DFT results

| Crystal | Symmetry | Case | observed | Functional | Volume [Å³ per atom] |
|---|---|---|---|---|---|
| Cs2 F6 Hg1 Zn1 | P4/mmm | - | - | r2SCAN+rVV10 | 16.7 |
| H4 Li1 Na1 Pd1 | Pmmm | - | - | HSE06 hybrid DFT | 11.3 |
| K3Mn2F7 | I4/mmm | - | - | r2SCAN+U | 15.7 |
| Cl1 In1 La2 Se4 | Pbam | - | - | r2SCAN+rVV10 | 24.9 |
| half-Heusler TiRuSb | - | - | - | r2SCAN meta-GGA | 19.2 |
| BaPbF4 | P4/mmm | - | - | r2SCAN+rVV10 | 18.2 |
| BaMgSiO4 | P63 | - | - | DFT (PBE) | 15.5 |
| K3AcBr6 | R-3 | - | - | r2SCAN0 | 43.4 |
| Cl3 F1 Pb2 | Cmmm | - | - | HSE06 hybrid DFT | 28.3 |
| C1 La2 N2 O2 | Fmmm | - | - | r2SCAN meta-GGA | 16.0 |
| Pt1 Sn1 Y2 | Amm2 | no spin | - | r2SCAN meta-GGA | 24.9 |
| La1 P1 Pt1 | I4₁md | - | - | DFT (PBE) | 21.4 |
| TlCuSe2 | I-42d | - | volume 24.81 Å³/atom (diffraction) | DFT (PBE) | 26.7 |
| Fe1 Pd3 | I4/mmm | - | - | r2SCAN meta-GGA | 14.4 |
| B4 Ca5 N6 Ni2 | C2 | no spin | - | DFT (PBE) | 13.4 |
| Mg6SiSb2Te | Cmmm | - | - | DFT (PBE) | 28.1 |
| Au4 Cs1 Sb2 | R3̄m | - | - | r2SCAN+rVV10 | 26.3 |
| Al2 Be1 S4 | Pnma | - | - | r2SCANh | 18.0 |
| C4 Mn1 N4 Pt2 Sr1 | C2/m | - | - | r2SCAN meta-GGA | 16.5 |
| ZnS2O7 | C2 | - | - | r2SCAN meta-GGA | 14.9 |
| Cu1 F6 Tl3 | C2/m | - | - | r2SCAN meta-GGA | 17.2 |
| Rb2CrI4 | P21/c | - | - | r2SCAN+rVV10 | 41.9 |
| Al1 Zr1 | P6̄m2 | - | - | r2SCAN meta-GGA | 19.3 |
| LuTaO4 | P21/c | - | LuTaO4 (P2/c): volume 11.92 Å³/atom (diffraction) | r2SCAN meta-GGA | 11.4 |
| FeCoPt | Imm2 | - | - | DFT (PBE) | 13.0 |
| Hg2SnSe4 | I-4 | - | volume 27.55 Å³/atom (diffraction) | r2SCAN+rVV10 | 28.1 |
| Fe3 Li2 Mo3 O8 | C2/m | - | - | r2SCAN+U | 10.6 |
| Li3MnSb2 | P-4m2 | - | - | r2SCAN meta-GGA | 20.9 |
| Cr5 Mg1 S7 Se1 | R3m | - | - | r2SCAN meta-GGA | 18.9 |
| Fe2 Mn2 P1 Si1 | Pm | - | - | r2SCAN meta-GGA | 11.7 |
| Ge1 Li1 Mn1 Pd1 | F4̄3m | - | - | r2SCAN meta-GGA | 14.1 |
| BaRu2P2 | I4/mmm | - | - | r2SCAN+rVV10 | 19.6 |